Calculated properties

HfSiC₂ [P3m1, #156]; PBE0; calculated lowest direct band-gap energy E_dir: 2.351 eV
HfTiZr₂O₈ [I4̄2m, #121]; HSEsol; calculated lowest direct band-gap energy E_dir: 5.181 eV
CdSMoO₆, two-dimensional structure; DFT (LDA); calculated lowest direct band-gap energy E_dir: 2.782 eV
wurtzite MgO [P6₃mc, #186], (112̄0)-plane biaxial strain: +1.5%; hybrid DFT (HSE06); calculated lowest direct band-gap energy E_dir: 5.062 eV; vs observed: unstrained MgO (rock-salt, Fm-3m): band gap = 7.8 eV (approximate)
2H-SnS2 [P-3m1], +0.75% shear strain between [11-20] and [0001]; HSE06@PBE; calculated lowest direct band-gap energy E_dir: 2.588 eV; vs observed: unstrained SnS2 (CdI2 type, P-3m1): smallest direct gap = 2.88 eV (single crystal, forbidden direct transitions, optical absorption)
AlCl₃, two-dimensional structure; DFT (PBE); calculated lowest direct band-gap energy E_dir: 5.471 eV
InGa₂P₂Sb [I4̄m2, #119], in the InGa₂As₂Sb lattice; hybrid DFT (HSE06); calculated lowest direct band-gap energy E_dir: 0.594 eV
Cu5FBr4 [I4/mmm]; r2SCAN+D3(BJ) (remark: doubtful: the gap is so narrow that the bands may be crossed or inverted); calculated lowest direct band-gap energy E_dir: 0.865 eV
Ba₃Ti₂SnO₉ [Cmmm, #65], (010)-plane biaxial strain: -0.75%; DFT (PBEsol); calculated lowest direct band-gap energy E_dir: 2.460 eV
w-BN, (0001)-plane biaxial strain: +1.5%; HSE06@PBE; calculated lowest direct band-gap energy E_dir: 9.644 eV; vs observed: BN (hexagonal (layered), P63/mmc): smallest direct gap = 6.42 eV (film, 300 K, photocurrent excitation spectroscopy)
AlBAs₂, two-dimensional structure, in the AlBP₂ lattice; hybrid DFT (HSE06); calculated lowest direct band-gap energy E_dir: 2.218 eV
rhombohedral GeSe, (0001)-plane biaxial strain: -1%; DFT (PBEsol); calculated lowest direct band-gap energy E_dir: 0.295 eV; vs observed: unstrained GeSe (Pnma): smallest direct gap = 1.15 eV (single crystal, room-temperature absorption)
ordered In₀.₅Al₀.₅Sb [P4̄m2, #115], [100] axis strained uniaxially by +1%; PBE0; calculated lowest direct band-gap energy E_dir: 1.881 eV
LaYH6O6 [P-6], on the lattice of YInH6O6; hybrid DFT (HSE06); calculated lowest direct band-gap energy E_dir: 5.767 eV
Sc2InAlO6 [P-6m2]; r2SCAN0; calculated lowest direct band-gap energy E_dir: 5.443 eV
SnGeSe4, sheet, -1.2% biaxial strain in its plane; DFT (PBEsol); calculated lowest direct band-gap energy E_dir: 0.300 eV
Ge3Si5 [Amm2], -0.8% uniaxial strain along [010]; HSE06@PBE; calculated lowest direct band-gap energy E_dir: 1.101 eV
Sc₂YAl₃O₉ [Cmmm, #65], at 4 gigapascals; GLLB-SC; calculated lowest direct band-gap energy E_dir: 4.279 eV
ordered SiAs₀.₅P₀.₅, two-dimensional structure; HSE06@PBE; calculated lowest direct band-gap energy E_dir: 2.555 eV
ordered Si₀.₂₅Ge₀.₇₅O₂ [C2, #5]; HSE06@PBE; calculated lowest direct band-gap energy E_dir: 5.504 eV
BaBr₂ [Pnma, #62], in the BaI₂ lattice; HSE06@PBE; calculated lowest direct band-gap energy E_dir: 5.072 eV
Cd₄Hg₂SeS₅ [P3m1, #156], (112̄0)-plane biaxial strain: +3%; revPBE+D3(BJ) (remark: doubtful: the gap is so narrow that the bands may be crossed or inverted); calculated lowest direct band-gap energy E_dir: 0.103 eV
ordered SnS₁.₅Se₀.₅ [P3m1, #156]; PBE0@PBE; calculated lowest direct band-gap energy E_dir: 2.715 eV
zinc-blende BP [F-43m]; GW (G0W0@LDA); calculated lowest direct band-gap energy E_dir: 4.259 eV; vs observed: BP (F-43m): smallest direct gap = 4.25 eV (film, photo- and electroreflectance)